Simulation summary

With r²SCAN+U shifted to the HSE06 gap, we obtain for Li₃Mg₂MoO₆ (space group C2/m) a long-wavelength refractive index of 2.03, an optical permittivity ε_opt of 4.13, a n at 589 nm of 2.22, a Δn(λ → ∞) of 0.157, a refractive-index anisotropy at 589 nm of 0.336 and a direct absorption onset at α = 1 μm⁻¹ of 2.03 eV. With r²SCAN+rVV10 shifted to the HSE06 gap, we obtain for C₁₅H₁₆ClN₃O₄ (space group P1̄) a long-wavelength refractive index of 1.76, an optical permittivity ε_opt of 3.09, a n at 589 nm of 1.81, a Δn(λ → ∞) of 0.246, a refractive-index anisotropy at 589 nm of 0.290 and a reciprocal dispersive power of 19. Calculations on CeRb₃S₆Sc₂ (space group C2/m) with r²SCAN+rVV10 shifted to the HSE06 gap yield a long-wavelength refractive index of 2.06, an optical permittivity ε_opt of 4.26, a n at 589 nm of 2.13, a Δn(λ → ∞) of 0.093, a refractive-index anisotropy at 589 nm of 0.114 and a direct absorption onset at α = 1 μm⁻¹ of 2.73 eV. Calculations on Br₆HgNb (space group C2/m) with r²SCAN+rVV10 shifted to the HSE06 gap yield a long-wavelength refractive index of 2.44, an optical permittivity ε_opt of 5.98, a Δn(λ → ∞) of 0.657, a refractive-index anisotropy at 589 nm of 4.914, a direct absorption onset at α = 1 μm⁻¹ of 2.04 eV and a calculated energy difference ΔE (absorption onset minus band gap) of 0.11 eV. Calculations on MgSr₂Te₃ (space group Pnma) with r²SCAN+rVV10 shifted to the HSE06 gap yield a long-wavelength refractive index of 2.43, an optical permittivity ε_opt of 5.91, a n at 589 nm of 2.61, a Δn(λ → ∞) of 0.033, a refractive-index anisotropy at 589 nm of 0.049 and a direct absorption onset at α = 1 μm⁻¹ of 2.94 eV. With r²SCAN shifted to the HSE06 gap, we obtain for O₃SrTe (space group P2₁/c) a long-wavelength refractive index of 1.89, an optical permittivity ε_opt of 3.56, a n at 589 nm of 1.93, a Δn(λ → ∞) of 0.125, a refractive-index anisotropy at 589 nm of 0.137 and a reciprocal dispersive power of 31. Calculations on CaMnSn (space group P4/nmm) with r²SCAN shifted to the HSE06 gap yield a long-wavelength refractive index of 4.13, an optical permittivity ε_opt of 17.1, a n at 589 nm of 4.26, a Δn(λ → ∞) of 0.269, a refractive-index anisotropy at 589 nm of 0.102 and a direct absorption onset at α = 1 μm⁻¹ of 0.57 eV. With r²SCAN shifted to the HSE06 gap, we obtain for AcO₂ScSe (space group P4mm) a long-wavelength refractive index of 2.15, an optical permittivity ε_opt of 4.60, a n at 589 nm of 2.21, a Δn(λ → ∞) of 0.061, a refractive-index anisotropy at 589 nm of 0.082 and a reciprocal dispersive power of 24. Calculations on AuGaLa₂Te₅ (space group Cmc2₁) with r²SCAN+rVV10 shifted to the HSE06 gap yield a long-wavelength refractive index of 3.67, an optical permittivity ε_opt of 13.5, a n at 589 nm of 4.03, a Δn(λ → ∞) of 0.183, a refractive-index anisotropy at 589 nm of 0.171 and a direct absorption onset at α = 1 μm⁻¹ of 0.55 eV. Calculations on PRbSn (space group P6₃mc) with r²SCAN+rVV10 shifted to the HSE06 gap yield a long-wavelength refractive index of 2.87, an optical permittivity ε_opt of 8.22, a n at 589 nm of 3.49, a Δn(λ → ∞) of 0.302, a refractive-index anisotropy at 589 nm of 0.550 and a direct absorption onset at α = 1 μm⁻¹ of 1.54 eV. With r²SCAN+U shifted to the HSE06 gap, we obtain for FO₄PV (space group P1̄) a long-wavelength refractive index of 1.98, an optical permittivity ε_opt of 3.92, a n at 589 nm of 2.07, a Δn(λ → ∞) of 0.264, a refractive-index anisotropy at 589 nm of 0.322 and a direct absorption onset at α = 1 μm⁻¹ of 2.60 eV. With r²SCAN shifted to the HSE06 gap, we obtain for BiO₆Rb₃Sb₂ (space group P3̄m1) a long-wavelength refractive index of 2.05, an optical permittivity ε_opt of 4.22, a n at 589 nm of 2.20, a Δn(λ → ∞) of 0.100, a refractive-index anisotropy at 589 nm of 0.178 and a direct absorption onset at α = 1 μm⁻¹ of 2.45 eV. With r²SCAN shifted to the HSE06 gap, we obtain for K2CdAu4S4 (space group Ibam) a long-wavelength refractive index of 2.38, an optical permittivity ε_opt of 5.67, a n at 589 nm of 2.53, a Δn(λ → ∞) of 0.093, a refractive-index anisotropy at 589 nm of 0.118 and a reciprocal dispersive power of 12. Calculations on zircon-type AsErO₄ with r²SCAN shifted to the HSE06 gap yield a long-wavelength refractive index of 1.79, an optical permittivity ε_opt of 3.21, a n at 589 nm of 1.81, a Δn(λ → ∞) of 0.093, a refractive-index anisotropy at 589 nm of 0.097 and a reciprocal dispersive power of 59. With r²SCAN shifted to the HSE06 gap, we obtain for MgNa₂Sn (space group P6₃/mmc) a long-wavelength refractive index of 3.91, an optical permittivity ε_opt of 15.3, a n at 589 nm of 4.46, a Δn(λ → ∞) of 0.741, a refractive-index anisotropy at 589 nm of 1.639 and a direct absorption onset at α = 1 μm⁻¹ of 0.69 eV. With r²SCAN+rVV10 shifted to the HSE06 gap, we obtain for BN (space group P6₃/mmc) a long-wavelength refractive index of 1.88, an optical permittivity ε_opt of 3.54, a n at 589 nm of 1.92, a Δn(λ → ∞) of 0.403, a refractive-index anisotropy at 589 nm of 0.438 and a reciprocal dispersive power of 34. In the lab, it shows a refractive index of 1.952 (3-coordinated, at 589 nm, mean over crystal directions), an electronic permittivity of 4.95 (hexagonal, in the basal plane, 298 K, pyrolytic, infrared reflectance) and a size of the birefringence of 0.9 (hexagonal layered (hBN), single crystal, at 250 nm, optically negative, imaging spectroscopic ellipsometry). With r²SCAN shifted to the HSE06 gap, we obtain for CdO₄Rb₂Zn₂ (space group C2/m) a long-wavelength refractive index of 1.88, an optical permittivity ε_opt of 3.55, a n at 589 nm of 1.94, a Δn(λ → ∞) of 0.071, a refractive-index anisotropy at 589 nm of 0.086 and a direct absorption onset at α = 1 μm⁻¹ of 3.22 eV. Calculations on C6H6BrNO2 (space group P21/c) with r²SCAN+rVV10 shifted to the HSE06 gap yield a long-wavelength refractive index of 1.78, an optical permittivity ε_opt of 3.18, a n at 589 nm of 1.83, a Δn(λ → ∞) of 0.355, a refractive-index anisotropy at 589 nm of 0.391 and a reciprocal dispersive power of 20. With r²SCAN shifted to the HSE06 gap, we obtain for Ca3Sn2Si4O14 (space group C2/c) a long-wavelength refractive index of 1.77, an optical permittivity ε_opt of 3.14, a n at 589 nm of 1.80, a Δn(λ → ∞) of 0.044, a refractive-index anisotropy at 589 nm of 0.046 and a reciprocal dispersive power of 35. With r²SCAN shifted to the HSE06 gap, we obtain for Ba₅F₂Ga₆ (space group P3̄c1) a long-wavelength refractive index of 3.68, an optical permittivity ε_opt of 13.6, a n at 589 nm of 4.50, a Δn(λ → ∞) of 0.046, a refractive-index anisotropy at 589 nm of 0.223 and a direct absorption onset at α = 1 μm⁻¹ of 1.23 eV. Calculations on Cl₉Cs₃Ge₂Sn (space group P3̄m1) with r²SCAN+rVV10 shifted to the HSE06 gap yield a long-wavelength refractive index of 2.32, an optical permittivity ε_opt of 5.40, a n at 589 nm of 2.53, a Δn(λ → ∞) of 0.001, a refractive-index anisotropy at 589 nm of 0.001 and a direct absorption onset at α = 1 μm⁻¹ of 1.25 eV. Calculations on C₂₀H₃₆Sn₂ (space group P1̄) with r²SCAN+rVV10 shifted to the HSE06 gap yield a long-wavelength refractive index of 1.76, an optical permittivity ε_opt of 3.09, a n at 589 nm of 1.81, a Δn(λ → ∞) of 0.176, a refractive-index anisotropy at 589 nm of 0.223 and a reciprocal dispersive power of 20. With r²SCAN shifted to the HSE06 gap, we obtain for LiPmS2 (space group R-3m) a long-wavelength refractive index of 2.35, an optical permittivity ε_opt of 5.50, a n at 589 nm of 2.48, a Δn(λ → ∞) of 0.099, a refractive-index anisotropy at 589 nm of 0.118 and a reciprocal dispersive power of 13. With r²SCAN shifted to the HSE06 gap, we obtain for Ca₃O₁₂Sn₄Sr (space group Pm) a long-wavelength refractive index of 1.92, an optical permittivity ε_opt of 3.69, a n at 589 nm of 1.96, a Δn(λ → ∞) of 0.011, a refractive-index anisotropy at 589 nm of 0.011 and a reciprocal dispersive power of 34.